- Mo4S4SeTe3 in P3m1, (0001) in-plane biaxial strain of +1%: rev-vdW-DF2 a-axis length 3.353 Å, unit cell dimension c 26.03 Å, density 6.379 g/cm³, mean NN distance 2.518 Å, d_min(S–first shell) 2.432 Å, longest S–neighbour distance in the first coordination sphere 2.445 Å
- NbAgO3 in R3c: PBEsol effective mass of electrons 1.05 m₀
- Pb2Si3C3Sn2 in R3m, under 16 GPa: LDA average volume per atom 15.4 A^3/atom
- Ge3HfF10 in Pmmm, at the lattice parameters of Sn3HfF10: PBE mean NN distance 2.302 Å, Ge-site bond distance averaged over the first neighbor shell 2.713 Å
- AlSc6N7 in C2/m: PBEsol bulk modulus B0 216 GPa
- SnAgPd3 in R3m: PBE density of states N(E) averaged over approximately EF ± 0.2 eV 0.963 states/eV per atom, VRH shear modulus G 21.19 GPa, Hill-averaged Young's modulus 59.40 GPa, Poisson's ratio (Hill) 0.402, vL (polycrystal) 3.576 km/s, transverse acoustic velocity vT in polycrystalline form 1.450 km/s
- PbNa in Pm-3m: PBEsol average volume per atom 27.1 A^3/atom [measured: PbNa (I41/acd): volume = 31.04 Å³/atom (diffraction)]
- 1T-VTe2 in P-3m1, +3% uniaxial strain along [0001], other dimensions held: PBE+D3(BJ) mean NN distance 2.683 Å, d_min(Te–first shell) 2.683 Å, longest Te–neighbour distance in the first coordination sphere 2.683 Å
- MoCrC2 in R-3m, (0001) in-plane biaxial strain of +1%: PBE strain perpendicular to the (0001) plane -0.961 %
- FeKSe2 in C2/c, +1.5% biaxial strain in (001), no Poisson relaxation: SevenNet-0 (machine-learned potential) E_strain 1.003 meV per atom, ⟨σ∥⟩ (tension positive) 0.362 GPa
- Al7CCl12 in R-3, under 8 GPa: PBE density of states N(E) averaged over approximately EF ± 0.4 eV 0.221 states/eV per atom
- ordered Sn0.25Ge0.75 in P6_3mc: RPBE calculated band-gap energy 0.00 eV
- ordered InP0.8As0.2 in Imm2: HSE06@PBE calculated minimum direct energy gap 0.824 eV
- AlAuAg in R3m: PBE average volume per atom 17.4 A^3/atom
- β-cristobalite-type GeO2 in I-42d: PBE+D3(BJ) enthalpy of formation -1.61 eV/atom [measured: GeO2 (phase not stated): formation enthalpy = -580 kJ/mol (298 K)]
- CdNi2Y6 in Immm: PBE a-axis length 9.330 Å, unit-cell parameter b 9.714 Å, unit cell dimension c 10.11 Å
- AuNi in R-3m, (0001) in-plane biaxial strain of -1%: EAM (force field) E_strain 1.965 meV per atom, ⟨σ∥⟩ (tension positive) -2.248 GPa
- WNbN2Cl2 in Cm, (100) in-plane biaxial strain of +2.4%: PBE+D3(BJ) a-axis length 11.18 Å, unit-cell parameter b 3.150 Å, unit cell dimension c 5.462 Å, density 6.563 g/cm³, mean NN distance 2.195 Å, d_min(W–first shell) 1.973 Å
- TiZrPb2O6 in Amm2: PBE (remark: doubtful) effective mass of electrons 0.52 m₀
- KNbO3 in Amm2: GW (G0W0 from PBE) calculated band-gap energy 3.18 eV
- TaBaAsO2 in P4/mmm: r2SCAN average volume per atom 18.0 A^3/atom
- ordered Hf0.5Ti0.5S2 in P-3m1, uniaxial strain ∥ [0001]: -1.2%: optB88-vdW softest optical mode frequency at q = 0 (negative if unstable) -45.06 cm^-1
- In4BAsSb4 in R-3m: SCAN (remark: doubtful: it includes the strain energy of another functional's geometry) enthalpy of formation 0.23 eV/atom
- NaZnP in P4/nmm: r2SCAN calculated band-gap energy 1.29 eV
- ordered GaP0.5As0.5 in P-4m2, shear strain of +1.5% between the [110] and [001] directions: PBE softest optical mode frequency at q = 0 (negative if unstable) 70.01 cm^-1
- zinc-blende InAs in F-43m: GFN1-xTB (tight binding) bulk modulus B0 52 GPa [measured: bulk modulus = 58 GPa (cubic)]
- Sb2S3 in C2/m, (001) in-plane biaxial strain of +1.5%: PBE+D3(BJ) calculated band-gap energy 0.66 eV [measured: unstrained Sb2S3 (orthorhombic, Pnma): band gap = 1.7 eV (300 K)]
- CrMoO6, sheet: PBEsol (remark: doubtful) ionization potential (IP) 8.64 eV
- Au2Na4SbAs in Amm2, (100) in-plane biaxial strain of -0.75%: PBE harmonic mean of the directional hole effective masses 0.288 m₀, E_strain 0.588 meV per atom, ⟨σ∥⟩ (tension positive) -0.410 GPa
- BiIn in P4/nmm: r2SCAN+rVV10 mean carrier speed at the Fermi energy 6.709 10⁵ m/s
- ordered W0.5Mo0.5Te2, freestanding sheet: revTPSS effective mass of electrons 0.48 m₀
- In3Al2As2Sb3 in Imm2: PBE average volume per atom 31.1 A^3/atom